Calculated properties

PET-OMat-S (machine-learned potential) gives rock-salt LaP (Fm-3m) a mean atomic volume of 27.7 Å3/atom. Experimentally, it has a volume of 27.18 Å³/atom (diffraction).
LDA gives ordered W₀.₅Mo₀.₅Se₂ (#187) a harmonic average of the effective mass of holes over crystal directions of 0.890 m_0.